DFT results

Crystal	Symmetry	Case	Method	Remark	Result	experiment
ordered Ga0.25In0.75As	R3m	(11-20) surface, 10.8-Å-thick slab	DFT-PBE	-	theoretical smallest direct gap 0.636 eV	bulk Ga0.25In0.75As (alloy, F-43m): band gap = 0.57 eV (13 K, photoluminescence)
Mg2SnS3	P-3m1	(10-10) surface, 16.4 Å film	DFT-r2SCAN	-	theoretical smallest direct gap 1.176 eV	-
ordered Li2CdSi0.5Ge0.5O4	Pm	-	DFT-PBEsol	doubtful	hole mass (harmonic mean over directions) 2.040 m_e	-
2H-S2Ta	-	-	PBE+D3(BJ)	-	density of states within about 0.2 eV of the Fermi level 0.745 states/eV per atom	-
1T-HfS2	P-3m1	sheet, 3 layers	r2SCAN+D3(BJ)	-	mean electron effective mass 0.47 m_e	-
Al3As3GaIn2P3	Cm	(0 1 0) surface, 6.1-Å-thick slab	DFT-r2SCAN	-	electron affinity 4.6 eV	-
BaZnO2	P3121	-	PBE0@PBE	-	theoretical band gap 4.6 eV	-
ordered Ge0.25Sn0.75O2	P2/m	neutral Sn vacancy (site 1 of 2), relative to the pure elements, supercell of 48 atoms	DFT-r2SCAN	-	formation energy 13.2 eV	-